{"formula": "EuO₄Ta", "sg": "No. 88", "xc": "DFT (r2SCAN)", "remark": "the magnetic order is undecided", "energetic preference for ferromagnetism over the lowest-lying alternative ordering [meV per magnetic atom]": 0.0}
{"formula": "GeS₃Tl₂", "sg": "No. 2", "xc": "DD-RSH-CAM with spin-orbit coupling", "calculated DD-RSH-CAM Eg(min. direct) − Eg(fundamental) [eV]": 0.20}
{"formula": "AgF₂", "sg": "No. 33", "xc": "DFT (r2SCAN)", "density [g cm⁻³]": 5.71, "energy above the convex hull of competing phases [meV per atom]": 9, "atomisation energy per atom [eV per atom]": 2.86, "lab value": "AgF2 (orthorhombic, Pbca): density = 5.942 g/cm³"}
{"formula": "CsF₆V₂", "sg": "No. 74", "xc": "r2SCAN+rVV10", "E_form [eV per atom]": -3.29}
{"formula": "Na2Cu(SO4)2·2H2O", "sg": "P21/c", "xc": "DFT (r2SCAN)", "remark": "the magnetic order is undecided", "maximum local magnetic moment [Bohr magnetons]": 0.73, "spontaneous magnetization [T]": 0.06, "energetic preference for ferromagnetism over the lowest-lying alternative ordering [meV per magnetic atom]": 0.0}
{"formula": "PPbS₃", "sg": "No. 14", "xc": "DFT (PBE)", "atomic volume [Å³ per atom]": 24.6}
{"formula": "ClLi", "sg": "No. 194", "xc": "r2SCAN0", "atomic volume [Å³ per atom]": 16.5, "lab value": "ClLi (Fm-3m): volume = 17.00 Å³/atom (diffraction)"}
{"formula": "Ba₂FeO₄", "sg": "No. 64", "xc": "r2SCAN+U", "magnetic moment [μB/atom]": 0.57}
{"formula": "AlHRaSi", "sg": "No. 186", "xc": "r2SCANh", "E_form [eV per atom]": -0.39}
{"formula": "monoclinic fergusonite LuNbO₄", "xc": "DFT (r2SCAN)", "clamped-ion permittivity ε∞ computed with the r2SCAN functional": 4.61}
{"formula": "BeN₂Re", "sg": "No. 186", "xc": "DFT (r2SCAN)", "density [g cm⁻³]": 10.63, "atomisation energy per atom [eV per atom]": 5.60, "DOS(EF) [per eV per atom]": 0.58}
{"formula": "La2Hg3Cd", "sg": "P6/mmm", "xc": "DFT (r2SCAN)", "magnetic moment [μB/atom]": 0.07}